Task: estimate the DFT (PBE) result for YZr2Ni3Al3 (space group Imm2) (+2.4% (001) biaxial strain).
Answer: a 7.302 Å, b-axis length 12.38 Å, unit-cell edge length c 6.843 Å, D_calc 5.674 g cm⁻³, nearest-neighbor distance averaged over all atoms 2.604 Å and minimum distance from Ni to its nearest neighbors 2.473 Å

Q: What does DFT (PBE) give for LuYO3 (space group P3m1)?
A: The bulk modulus B is 146 GPa.

Task: estimate the DFT (PBE) result for a 2D slab of tantalum diselenide (TaSe2) (same cell size and shape as TaS2).
Answer: calculated band gap 0.00 eV

Q: What does r2SCAN meta-GGA give for NiAl2 (space group P-3m1) (+0.5% (0001) biaxial strain)?
A: The lowest ω_opt(Γ) (< 0 if imaginary) is 175.9 1/cm.

Task: estimate the SevenNet-l3i5 (machine-learned potential) result for Heusler Ni2MnSn (space group Fm-3m).
Answer: elastic constant C11 129.6 GPa, elastic constant C12 136.6 GPa and elastic constant C44 69.19 GPa

Task: estimate the r2SCAN meta-GGA result for TaMoN (space group P4/nmm).
Answer: calculated band gap 0.00 eV

Task: estimate the WC result for GdRu2 (space group Fd-3m) (+1.2% (001) biaxial strain).
Answer: electronic DOS in a window of about ±0.2 eV centered on the Fermi energy 1.041 states/eV per atom, electron spin polarization in an energy window around EF 20.99 % and largest local spin magnetic moment μ_spin 6.974 Bohr magnetons

Task: estimate the HSE06@PBE result for ordered Ca0.5Sr0.5HfO3 (space group P4/mmm).
Answer: calculated band gap 5.57 eV

Q: What does DFT (PBE) give for NaLaZr2O6 (space group P4/mmm) (remark: doubtful)?
A: The conduction-band effective mass is 0.58 m_0.

Q: What does PET-OMat-S (machine-learned potential) give for bcc metallic lead?
A: The volume is 31.6 Å3/atom.
Experiment gives Pb (Fm-3m) a volume of 30.33 Å³/atom (diffraction).

Task: estimate the PET-MAD-S 1.6 (machine-learned potential) result for Cu3TaAs2I2 (space group Cmm2) (remark: without LO-TO splitting).
Answer: highest phonon wavenumber at q = 0 (without LO–TO splitting) 282 1/cm

Q: What does r2SCAN meta-GGA give for Hf3Ni4 (space group R-3) (on the lattice of Ti3Ni4)?
A: The electronic DOS in a window of about ±0.4 eV centered on the Fermi energy is 0.528 states/eV per atom.